First-principles data

strontium orthostannate in P42/ncm, Ta replacing Sn, 1-in-4 replacement by r2SCAN+rVV10 => energy of substitution -2.4 eV
SrPS3 in P21/c by HSE06 hybrid DFT => unit-cell edge length a 6.757 Å, unit cell dimension b 7.648 Å, c-axis lattice parameter 11.45 Å, lattice angle β of the conventional cell 124.3 deg; vs experimental value: a = 6.643, b = 7.557, c = 11.397 Å (on the paper's own axes)
matlockite-type BaFI(100) surface, thickness t = 9.2 Å by HSE06 hybrid DFT => ionization potential (IP) 5.9 eV
CsIBr in Cm by WC (remark: doubtful) => mh* (harmonic average over directions) 1.360 mₑ
ZrAu2Ga in Fm-3m by HSE06 hybrid DFT (remark: doubtful) => density of states N(E) averaged over approximately EF ± 0.2 eV 0.274 states/eV per atom
Lu2C3N6 in R32 by DFT (PBEsol) => atomic volume 15 Å³ per atom; vs experimental value: volume = 15.16 Å³/atom (293 K, diffraction)
Ba6IrPt2 in R-3, Ca replacing Ba, 1-in-24 replacement by HISS => density of states N(E) averaged over approximately EF ± 0.4 eV 0.540 states/eV per atom
Cu2AsCl(11-20) surface in P3m1, thickness t = 8.3 Å by DFT (PBEsol) => WF 5.4 eV
Ir2CoZn(110) surface in P4mm, thickness t = 5.7 Å by HSEsol => net magnetization 0.5 μ_B/atom
La2Pd4P3 in C2, neutral P monovacancy (6-fold site), 36-atom host supercell by r2SCAN meta-GGA => density of states N(E) averaged over approximately EF ± 0.4 eV 0.312 states/eV per atom
RbTiSe2(001) surface in C2/c, thickness t = 11.0 Å by HSE06 hybrid DFT => theoretical band gap 1.0 eV
CoPdO3 in R-3, neutral Pd vacancy, 40-atom cell by r2SCAN meta-GGA => mean outward displacement of first-shell atoms from the defect site -0.009 Å, largest atomic shift in the host crystal 0.166 Å
InSiTe3 in P-31m, Co substituting for Te, 1 in 18 by CAM-B3LYP => theoretical largest eigenvalue gap in the neighborhood of the Fermi level 3.048 eV, theoretical energy of the lowest unoccupied state relative to the highest occupied state 3.048 eV, net spin magnetic moment per cell 1 μ_B, maximum local spin moment 1.825 μ_B
Y2Ir3Ga in P63/mmc, (10-10) surface, 14.2 Å film by DFT (PBEsol) => surface energy γ 2.1 J m⁻²
Cu2InAlS4 in I-42m by HSE06 hybrid DFT => theoretical band gap 1.8 eV
ScIrCoGa in F-43m by r2SCAN meta-GGA => incompressibility 186 GPa
Ba2La2Si3Ge in Cm by MACE-MPA-0 (machine-learned potential) => incompressibility 39 GPa
Mg2SiO4 in Fd-3m, Sb substituting for Mg, 1 in 16 by DFT (PBEsol) => net spin magnetic moment per cell 1 μ_B, maximum local spin moment 0.181 μ_B
RbKMgH4 in I4mm, neutral K self-interstitial, 63-atom host supercell by vdW-DF-cx => theoretical largest eigenvalue gap in the neighborhood of the Fermi level 3.226 eV, theoretical energy of the lowest unoccupied state relative to the highest occupied state 0.000 eV
NaGaGeO4 in I-4, neutral O interstitial, 35-atom cell by HSE06 hybrid DFT => theoretical largest eigenvalue gap in the neighborhood of the Fermi level 4.452 eV, theoretical energy of the lowest unoccupied state relative to the highest occupied state 4.452 eV
Ti6CoS2 in P-62m, (10-10) surface, 17.3 Å film by vdW-DF-cx (remark: doubtful: it includes the strain energy of another functional's geometry) => surface energy γ 1.9 J m⁻²
CeNi4B in P6/mmm, neutral Ni monovacancy (6-fold site), 36-atom host supercell by DFT (PBEsol) => density of states N(E) averaged over approximately EF ± 0.4 eV 1.405 states/eV per atom
Fr2AgAuCl6 in I4/mmm, (100) surface, 14.5 Å film by HISS => theoretical band gap 2.6 eV
Pb7S4Se3 in P1 by HSE06 hybrid DFT => theoretical largest eigenvalue gap in the neighborhood of the Fermi level 0.674 eV, theoretical energy of the lowest unoccupied state relative to the highest occupied state 0.674 eV